Calculated properties

cubic Mg4PbSiO8 (space group F-43m), (111) plane strained biaxially by +3%, remaining dimensions unchanged | MACE-MPA-0 (machine-learned potential) | energy relative to the unstrained cell: 19.93 meV/atom | mean in-plane stress, positive in tension: 8.941 GPa
monoclinic ordered PbS0.25Se0.5Te0.25 (space group C2/m) | PET-OMAD-S (machine-learned potential) | volume: 29 Å³ per atom
2H-copper indium oxide | GGA-PBEsol | lowest optical phonon at the zone centre (negative if imaginary): 36.93 cm⁻¹
orthorhombic ordered Cd0.4Zn0.6Se0.8Te0.2 (space group Imm2) | HSEsol | theoretical band gap: 1.3 eV
MoSiC2 (space group P3m1), +3% biaxial strain in the (10-10) plane, other dimensions held | PET-MAD-S 1.6 (machine-learned potential) | energy relative to the unstrained cell: 31.70 meV/atom | mean in-plane stress, positive in tension: 13.65 GPa
GaBO2Se (space group Cc), on the lattice of GaBO2Te | HSE06@PBE | theoretical smallest direct gap: 2.321 eV
tetragonal W2TeO9 (space group P4/mmm) | r2SCAN meta-GGA | lattice constant a: 3.791 Å | lattice constant c: 11.36 Å | density: 6.504 g/cm³ | mean distance to the nearest neighbour: 1.892 Å | shortest distance from Te to its first shell of neighbours: 1.879 Å | longest distance from Te to its first shell of neighbours: 1.896 Å
tetragonal lithium orthoantimonate (Li3SbO4) (space group I4/mmm), ε_biax = +0.8% in the (001) plane | GGA-PBEsol | lattice constant a: 4.171 Å | lattice constant c: 8.510 Å | density: 4.635 g/cm³ | mean distance to the nearest neighbour: 2.022 Å | shortest distance from Sb to its first shell of neighbours: 1.910 Å | longest distance from Sb to its first shell of neighbours: 2.085 Å
RuCo4Si10 (space group C2/m), at 4 GPa | GGA-PBE | volume: 13 Å³ per atom
hexagonal boron monophosphide (BP) (space group P-6m2) | rev-vdW-DF2 | bulk modulus: 71 GPa [expt.: BP (zinc blende, F-43m): bulk modulus 173 GPa (elastic measurements)]
olivine-type lithium cobalt(II) phosphate | DFT-LDA | net magnetic moment: 0.4 μB per atom [expt.: saturation moment per atom 0.5143 μB (olivine, orthorhombic, along b, pulsed-field magnetization)]
hexagonal molybdenum (Mo) (space group P6_3/mmc) | GGA-PBEsol | density: 10.20 g/cm³ | mean distance to the nearest neighbour: 2.732 Å | lattice constant a: 2.732 Å | lattice constant c: 4.836 Å | shortest distance from Mo to another atom: 2.732 Å [expt.: Mo (Im-3m): density 10.22 g/cm³ (at STP)]
CsHgAs3O6 (space group R3) | GGA-PBEsol (remark: without LO-TO splitting) | highest zone-center phonon frequency: 802 cm⁻¹
tetragonal SrFePbBi (space group I4/mmm) | MACE-MPA-0 (machine-learned potential) (remark: not the ground state) | formation energy: 0.0 eV per atom
SiGe (space group Imm2) | GFN1-xTB (tight binding) | bulk modulus: 71 GPa
hexagonal ordered Ta0.5Nb0.5N (space group P-6m2), pressurized to 3 GPa | GGA-PBE | volume: 11 Å³ per atom
orthorhombic Ag3Sb (space group Pmm2), ε_biax = -0.5% in the (001) plane | PET-OMAD-S (machine-learned potential) | energy relative to the unstrained cell: 0.233 meV/atom | mean in-plane stress, positive in tension: -0.377 GPa
tetragonal ordered SrHf0.5Ti0.5O3 (space group P4/mmm), pressurized to 3 GPa | GGA-PBEsol | lattice constant a: 5.610 Å | lattice constant c: 3.997 Å | density: 6.569 g/cm³ | mean distance to the nearest neighbour: 2.126 Å
HfZrVGeO8 (space group I-4) | GGA-PBEsol | density of states within about 0.4 eV of the Fermi level: 0.193 states/eV per atom | spin polarisation near the Fermi level: 96.05 % | largest spin moment on one atom: 0.914 μB
rhombohedral magnesium germanium nitride (MgGeN2) (space group R-3m) | PET-OMat-S (machine-learned potential) (remark: without LO-TO splitting) | highest zone-center phonon frequency: 670 cm⁻¹
hexagonal FeGe (space group P6/mmm), no spin | GGA-PBE (remark: doubtful) | density of states within about 0.4 eV of the Fermi level: 1.533 states/eV per atom
tetragonal strontium acetylide | GW (G₀W₀@PBE) | theoretical band gap: 3.5 eV
orthorhombic TiMoN2 (space group Pmm2) | SevenNet-0 (machine-learned potential) | volume: 10 Å³ per atom
rhombohedral Mn2Ni4CdGa (space group R-3m) | GGA-PBEsol | volume: 12 Å³ per atom
rhombohedral perovskite lanthanum gallium oxide | HSE06 hybrid DFT | theoretical smallest direct gap: 5.165 eV [expt.: LaGaO3 (Pnma): band gap 4.4 eV]
cubic niobium monophosphide (NbP) (space group Fm-3m) | GGA-PBE | elastic constant C44: 43.34 GPa | Poisson's ratio (Hill average): 0.300 | longitudinal speed of sound in a polycrystal: 6.622 km/s | transverse speed of sound in a polycrystal: 3.540 km/s | elastic Debye temperature: 464.4 K
monoclinic RuNiCu2 (space group Cm) | r2SCAN meta-GGA (remark: doubtful: it includes the strain energy of another functional's geometry) | formation energy: 0.2 eV per atom
orthorhombic Ba4GdAs2P2 (space group Cmce) | PBE+U | largest spin moment on one atom: 6.920 μB
diarsenic tritelluride (As2Te3), atomically thin sheet | LDA+SOC | ionization potential: 4.9 eV
trigonal Fe2NCl (space group P3m1) | GGA-PBE | net magnetic moment: 1.1 μB per atom
Nb3W3C5 (space group Cm) | PET-OMat-S (machine-learned potential) | lowest optical phonon at the zone centre (negative if imaginary): 77.71 cm⁻¹
defect chalcopyrite zinc gallium sulfide (space group I-4), +0.5% [100] uniaxial strain | GLLB-SC | theoretical band gap: 4.0 eV